First-principles data

Compound; Space group; Case; measured; Theory; Remark; Result
Ni2In3; P-3m1; -; -; HSE06 hybrid DFT; -; lowest zone-centre optic mode frequency (negative when imaginary) 110.0 cm⁻¹
rock-salt cadmium sulfide; -; +3% biaxial strain in the (111) plane; unstrained CdS (hexagonal, P63mc): band gap = 2.53 eV; SCAN0; -; computed VBM–CBM gap 2.06 eV
tetragonal MgCdGe₂As₄; I-4, #82; -; -; SCAN; -; ΔE_f -0.23 eV/atom
rhombohedral Ga₂Al₅As₂Sb₅; R3m, #160; -1.2% uniaxial strain along [0001]; -; r2SCAN meta-GGA; -; lowest zone-centre optic mode frequency (negative when imaginary) 31.30 cm⁻¹
rhombohedral Mg₃Cu₄S₅Se₂; R3m, #160; -; -; GGA-PBEsol; -; electronic density of states near the Fermi level (within about 0.4 eV) 0.686 states/eV per atom
tetragonal Sc₆Ru₂LiAg₃; I4mm, #107; -; -; r2SCAN meta-GGA; -; "mass density 5.935 g/cm³; average distance from each atom to its closest neighbor 2.848 Å; lattice constant a 4.637 Å; lattice constant c 20.88 Å; mean Ag–neighbor distance (14 nearest neighbors) 3.137 Å; mean Li–neighbor distance (14 nearest neighbors) 3.136 Å"
trigonal Cs₃KMoWO₈; P3m1, #156; -; -; HSE06 hybrid DFT; without LO-TO splitting; maximum zone-center phonon frequency (no LO-TO splitting) 966 cm⁻¹
orthorhombic Rb₂Li₂CaZnSe₄; C222, #21; -; -; evGW0@PBEsol; -; computed smallest direct gap 3.974 eV
monoclinic La₂TlO₄F; C2/m, #12; -; -; GGA-PBEsol; -; ⟨d_NN⟩ (La site, 8-fold coordination) 2.510 Å
Ga2AsSb; I-42d; -; -; DFT-LDA; -; ΔE_f -0.23 eV/atom
rhombohedral AuIrS₂; R-3m, #166; -2% uniaxial strain along [0001]; -; r2SCAN-L; -; computed smallest direct gap 1.584 eV
α-germanium telluride; R3m, #160; -; GeTe (Fm-3m): volume = 26.81 Å³/atom (diffraction); HISS+SOC; -; V/N 27.9 Å³/atom
orthorhombic PbSi₇C₂Ge₆; Imm2, #44; -; -; MACE-MPA-0 (machine-learned potential); without LO-TO splitting; maximum zone-center phonon frequency (no LO-TO splitting) 483 cm⁻¹
cubic Ta₃Ru; Fm-3m, #225; on the lattice of Ta3Nb; -; r2SCAN meta-GGA; -; "e-ph coupling constant 0.323; electron mean free path λ (300 K) 8.848 nm"
hexagonal Zr₂MoC; P-6m2, #187; -; -; optB88-vdW; -; electronic density of states near the Fermi level (within about 0.2 eV) 1.018 states/eV per atom
monoclinic BaMgB₂O₅; C2, #5; +1% biaxial strain in the (100) plane, other dimensions held; -; HSE12s; without LO-TO splitting; maximum zone-center phonon frequency (no LO-TO splitting) 1419 cm⁻¹